First-principles data

- orthorhombic CsLu<sub>7</sub>Se<sub>11</sub> (#64): HSEsol calculated least direct gap 2.31 eV
- orthorhombic Cu<sub>2</sub>RbS<sub>4</sub>V (#40), on the r2SCAN structure: G0W0@r²SCAN, plus r²SCAN's shift by spin-orbit coupling calculated least direct gap 2.08 eV [expt.: band gap = 1.45 eV (optical measurement)]
- CdI2-type I<sub>2</sub>Mn, on the r2SCAN+U+rVV10 structure: G0W0@r²SCAN calculated least direct gap 4.31 eV [expt.: I2Mn (P-3m1): band gap = 4.4 eV (film, 1 layer, scanning tunnelling microscopy and spectroscopy)]
- perovskite F<sub>3</sub>MnRb (#221): HSE06+D3 calculated least direct gap 5.57 eV
- galena (PbS), on the r2SCAN+rVV10 structure: G0W0@r²SCAN calculated least direct gap 0.92 eV [expt.: smallest direct gap = 0.41 eV (rocksalt, 300 K, direct)]
- cotunnite-type Br<sub>2</sub>Pb: AM05 calculated least direct gap 3.17 eV [expt.: band gap = 4.23 eV (from exciton spectrum)]
- BaHgSe2 (Pmc21), on the r2SCAN+rVV10 structure: G0W0@r²SCAN calculated least direct gap 1.91 eV [expt.: band gap = 1.56 eV (optical diffuse reflectance spectroscopy)]
- beta-K2SO4-type Ba<sub>2</sub>O<sub>4</sub>Si: B3LYP calculated least direct gap 6.64 eV